DFT results

Formula	Space group	Theory	Result	expt.
RbAg₂SbS₄	No. 154	DFT-r2SCAN	lattice parameter a 6.668 Å; cell parameter along the c axis 16.762 Å	a = 6.63, c = 16.7 Å (diffraction)
CuSCN	No. 61	vdW-DF3-opt2	lattice parameter a 6.566 Å; cell length b 11.004 Å; cell parameter along the c axis 7.129 Å	a = 6.662, b = 10.994, c = 7.224 Å (diffraction, on the paper's own axes)